C2 Si1 Ta1 [No. 156] / SevenNet-0 (machine-learned potential) / shear modulus (Hill average) 63.62 GPa / Young's modulus (Hill average) 171.3 GPa / elastic constant C11 294.3 GPa / elastic constant C12 133.4 GPa / elastic constant C13 149.0 GPa / elastic constant C33 229.9 GPa
In3GaP4 [Pm] / r²SCAN / shear modulus (Hill average) 37.87 GPa / Young's modulus (Hill average) 96.59 GPa / Poisson's ratio (Hill average) 0.275 / Vickers hardness (empirical estimate) 5.718 GPa / longitudinal speed of sound in a polycrystal 5.156 km/s / transverse speed of sound in a polycrystal 2.871 km/s
Nb [Im-3m] / GGA-PBEsol / shear modulus (Hill average) 32.91 GPa / Young's modulus (Hill average) 93.14 GPa / elastic constant C11 269.8 GPa / elastic constant C12 139.8 GPa / elastic constant C44 20.09 GPa / Poisson's ratio (Hill average) 0.415 [observed: shear modulus = 37.5 GPa (bcc, polycrystal, 298 K, commercial purity), Young's modulus = 103 GPa, C11 = 247 GPa (single crystal, 300 K), C12 = 134.5 GPa (bcc, single crystal, 300 K, adiabatic), C44 = 28.2 GPa (single crystal), Poisson's ratio = 0.38]
Mo1 N3 W2 [No. 189] / PET-MAD-S 1.6 (machine-learned potential) / shear modulus (Hill average) 123.1 GPa / Young's modulus (Hill average) 327.9 GPa / elastic constant C11 505.8 GPa / elastic constant C12 196.9 GPa / elastic constant C13 229.7 GPa / elastic constant C33 624.5 GPa
Au1 Pd1 Sn8 [No. 21] / PET-OMat-S (machine-learned potential) / shear modulus (Hill average) 15.58 GPa / Young's modulus (Hill average) 42.33 GPa
ordered GaAs0.8Sb0.2 [No. 44] / GGA-PBEsol / shear modulus (Hill average) 38.75 GPa / Young's modulus (Hill average) 96.84 GPa
Cl4 La1 Rb1 [No. 166] / GGA-PBE / shear modulus (Hill average) 9.66 GPa / Young's modulus (Hill average) 25.19 GPa / elastic constant C11 37.47 GPa / elastic constant C12 20.04 GPa / elastic constant C13 13.91 GPa
zinc-blende AlN / optB88-vdW / shear modulus (Hill average) 122.4 GPa / Young's modulus (Hill average) 302.8 GPa / elastic constant C11 282.1 GPa / elastic constant C12 146.4 GPa / elastic constant C44 181.8 GPa / Poisson's ratio (Hill average) 0.237 [observed: AlN (P63mc): shear modulus = 131 GPa (ceramic, average over several tests, plate impact tests), Poisson's ratio = 0.24 (ceramic, 298 K, hot-pressed); AlN (phase not stated): Young's modulus = 320 GPa (ceramic, density 3.0 g/cm3)]
O3 Sc2 [No. 167] / MACE-MPA-0 (machine-learned potential) / shear modulus (Hill average) 83.24 GPa / Young's modulus (Hill average) 213.5 GPa / elastic constant C11 299.1 GPa / elastic constant C12 133.4 GPa / elastic constant C13 97.60 GPa / elastic constant C33 234.1 GPa [observed: O3 Sc2 (Ia-3): shear modulus = 90.5 GPa (on a polycrystal), Young's modulus = 225 GPa (ceramic)]
Al1 As3 Ga2 [No. 6] / PET-OMat-S (machine-learned potential) / shear modulus (Hill average) 39.27 GPa / Young's modulus (Hill average) 97.20 GPa / highest zone-centre vibration of the computed cell 353.5 cm⁻¹ / Poisson's ratio (Hill average) 0.238 / Vickers hardness (empirical estimate) 5.929 GPa / longitudinal speed of sound in a polycrystal 5.000 km/s
Al4 C5 Hf1 Zr1 [No. 160] / SevenNet-l3i5 (machine-learned potential) / shear modulus (Hill average) 124.4 GPa / Young's modulus (Hill average) 301.8 GPa / elastic constant C11 350.9 GPa / elastic constant C12 105.6 GPa / elastic constant C13 77.64 GPa / elastic constant C33 357.3 GPa
Al3 As1 P2 [No. 8] / GFN1-xTB (tight binding) / shear modulus (Hill average) 34.96 GPa / Young's modulus (Hill average) 89.79 GPa
Ga4 S1 Se2 Te1 [No. 156] / PET-OMat-S+D3(BJ) (machine-learned potential) / shear modulus (Hill average) 18.12 GPa / Young's modulus (Hill average) 45.29 GPa / elastic constant C11 83.91 GPa / elastic constant C12 23.52 GPa / elastic constant C13 11.69 GPa / elastic constant C33 36.24 GPa
Mn1 Nb1 [No. 65] / PET-OMat-S (machine-learned potential) / shear modulus (Hill average) 66.99 GPa / Young's modulus (Hill average) 175.7 GPa
TaVF [Cm] / PET-MAD-S 1.6 (machine-learned potential) (remark: doubtful: it relaxed to a cell whose proportions differ from the given one's by over 8%) / shear modulus (Hill average) 72.32 GPa / Young's modulus (Hill average) 187.0 GPa / Poisson's ratio (Hill average) 0.293 / longitudinal speed of sound in a polycrystal 4.909 km/s / transverse speed of sound in a polycrystal 2.655 km/s / elastic Debye temperature 370.2 K
Ge2 O6 Sn1 [No. 5] / SevenNet-0 (machine-learned potential) / shear modulus (Hill average) 16.51 GPa / Young's modulus (Hill average) 41.66 GPa / highest zone-centre vibration of the computed cell 837.4 cm⁻¹ / energy of mixing from GeO2 and SnO2 in the P3221 structure -12.23 meV/atom / Poisson's ratio (Hill average) 0.261 / longitudinal speed of sound in a polycrystal 3.463 km/s
ordered Mo0.5W0.5Si2 [No. 129] / PET-MAD-S 1.6 (machine-learned potential) / shear modulus (Hill average) 178.9 GPa / Young's modulus (Hill average) 411.6 GPa / elastic constant C11 372.8 GPa / elastic constant C12 111.1 GPa / elastic constant C13 77.00 GPa / elastic constant C33 499.2 GPa
C5 Nb4 [No. 87] / PET-OMAD-S (machine-learned potential) / shear modulus (Hill average) 167.3 GPa / Young's modulus (Hill average) 405.4 GPa / elastic constant C11 477.0 GPa / elastic constant C12 102.5 GPa / elastic constant C13 88.84 GPa / elastic constant C33 603.9 GPa
Al1 As1 In1 Sb1 [No. 25] / GGA-PBE / shear modulus (Hill average) 25.75 GPa / Young's modulus (Hill average) 65.21 GPa
Al4 Ge1 O8 [No. 12] / rigid-ion Morse (force field) / shear modulus (Hill average) 97.64 GPa / Young's modulus (Hill average) 252.1 GPa / Poisson's ratio (Hill average) 0.291 / longitudinal speed of sound in a polycrystal 8.968 km/s / transverse speed of sound in a polycrystal 4.870 km/s / elastic Debye temperature 761.8 K
Nb1 O8 Ti2 V1 [No. 35] / SevenNet-l3i5 (machine-learned potential) / shear modulus (Hill average) 76.17 GPa / Young's modulus (Hill average) 202.3 GPa / highest zone-centre vibration of the computed cell 759.3 cm⁻¹ / energy of mixing from TiVO4 and TiNbO4 in the P-421m structure -82.47 meV/atom
Sc5InN6 [C2/m] / PET-MAD-S 1.6 (machine-learned potential) / shear modulus (Hill average) 144.9 GPa / Young's modulus (Hill average) 347.2 GPa
Ge1 Mg2 N4 Si1 [No. 7] / PET-OMAD-S (machine-learned potential) / shear modulus (Hill average) 92.26 GPa / Young's modulus (Hill average) 232.6 GPa
TiMoGe2Si2 [F222] / SevenNet-0 (machine-learned potential) / shear modulus (Hill average) 45.07 GPa / Young's modulus (Hill average) 123.5 GPa / Poisson's ratio (Hill average) 0.370 / longitudinal speed of sound in a polycrystal 5.856 km/s / transverse speed of sound in a polycrystal 2.656 km/s / elastic Debye temperature 361.9 K
Cd4 S2 Se1 Te1 [No. 6] / PET-OMat-S (machine-learned potential) / shear modulus (Hill average) 13.80 GPa / Young's modulus (Hill average) 37.48 GPa / highest zone-centre vibration of the computed cell 244.5 cm⁻¹ / energy of mixing from Cd4S3Te and Cd4Se3Te in the Amm2 structure 4.472 meV/atom / Poisson's ratio (Hill average) 0.358 / longitudinal speed of sound in a polycrystal 3.508 km/s
In4 N1 P3 [No. 215] / GGA-PBE / shear modulus (Hill average) 32.40 GPa / Young's modulus (Hill average) 84.06 GPa / energy of mixing from InP and InN in the F-43m structure 95.30 meV/atom / Poisson's ratio (Hill average) 0.297 / Vickers hardness (empirical estimate) 4.893 GPa / longitudinal speed of sound in a polycrystal 4.740 km/s
Ba1 Bi5 Sb1 Sr1 [No. 123] / MACE-MPA-0 (machine-learned potential) / shear modulus (Hill average) 12.49 GPa / Young's modulus (Hill average) 34.13 GPa / elastic constant C11 53.42 GPa / elastic constant C12 39.49 GPa / elastic constant C13 35.94 GPa / elastic constant C33 54.11 GPa
Al1 In1 N6 Sc4 [No. 65] / MACE-MPA-0 (machine-learned potential) / shear modulus (Hill average) 133.2 GPa / Young's modulus (Hill average) 325.9 GPa / highest zone-centre vibration of the computed cell 601.1 cm⁻¹
Au / EAM (force field) / shear modulus (Hill average) 27.53 GPa / Young's modulus (Hill average) 78.29 GPa / elastic constant C11 186.5 GPa / elastic constant C12 157.5 GPa / elastic constant C44 42.20 GPa / Poisson's ratio (Hill average) 0.422 [observed: shear modulus = 28 GPa (fcc, 293 K), Young's modulus = 78 GPa (fcc), C11 = 186 GPa (fcc, single crystal, 298 K), C12 = 157 GPa (fcc), C44 = 42 GPa (cubic, single crystal, 296.5 K), Poisson's ratio = 0.44 (annealed)]
Ag1 Pd3 [No. 221] / PET-MAD-S 1.6 (machine-learned potential) / shear modulus (Hill average) 43.28 GPa / Young's modulus (Hill average) 118.3 GPa / energy of mixing from Ag and Pd in the Fm-3m structure -10.37 meV/atom / Poisson's ratio (Hill average) 0.366 / longitudinal speed of sound in a polycrystal 4.239 km/s / transverse speed of sound in a polycrystal 1.946 km/s
As1 Co4 Sb3 Ti4 [No. 215] / GGA-PBEsol / shear modulus (Hill average) 85.12 GPa / Young's modulus (Hill average) 217.2 GPa / highest zone-centre vibration of the computed cell 300.4 cm⁻¹ / energy of mixing from TiCoSb and TiCoAs in the F-43m structure 23.06 meV/atom / Poisson's ratio (Hill average) 0.276 / longitudinal speed of sound in a polycrystal 6.027 km/s
Hf1 Mn1 Nb2 P2 [No. 31] / MACE-MPA-0 (machine-learned potential) / shear modulus (Hill average) 64.22 GPa / Young's modulus (Hill average) 169.5 GPa / Poisson's ratio (Hill average) 0.320 / longitudinal speed of sound in a polycrystal 5.247 km/s / transverse speed of sound in a polycrystal 2.701 km/s / elastic Debye temperature 364.1 K